[rev-vdW-DF2] VMoO5 in P4/n, -2.4% biaxial strain in the (001) plane: lattice parameter a = 6.435 Å, cell parameter along the c axis = 4.390 Å, ρ_calc = 4.144 g/cm³, average nearest-neighbor distance ⟨dNN⟩ = 1.733 Å, shortest V–X distance (X in the first shell) = 1.616 Å, longest V bond length in the first coordination shell = 1.616 Å [experiment: unstrained VMoO5 (P4/n): a = 6.608 Å]
[DFT (r2SCAN)] ordered Hf0.25Ti0.75O2 in C2/m: lattice parameter a = 9.285 Å, b-axis length = 6.059 Å, cell parameter along the c axis = 4.661 Å, ρ_calc = 5.701 g/cm³, average nearest-neighbor distance ⟨dNN⟩ = 1.966 Å, angle between the a and c axes of the conventional cell = 90.40 °
[DFT (r2SCAN)] GeSi5 in Pmma, -2.4% uniaxial strain along [010]: lattice parameter a = 11.63 Å, b-axis length = 3.779 Å, cell parameter along the c axis = 5.512 Å, ρ_calc = 2.920 g/cm³, average nearest-neighbor distance ⟨dNN⟩ = 2.347 Å, shortest Si–X distance (X in the first shell) = 2.339 Å
[DFT-PBEsol] Ca2AgSn in Amm2: lattice parameter a = 4.783 Å, b-axis length = 3.912 Å, cell parameter along the c axis = 11.62 Å, ρ_calc = 4.686 g/cm³, average nearest-neighbor distance ⟨dNN⟩ = 3.054 Å, shortest Sn–X distance (X in the first shell) = 2.907 Å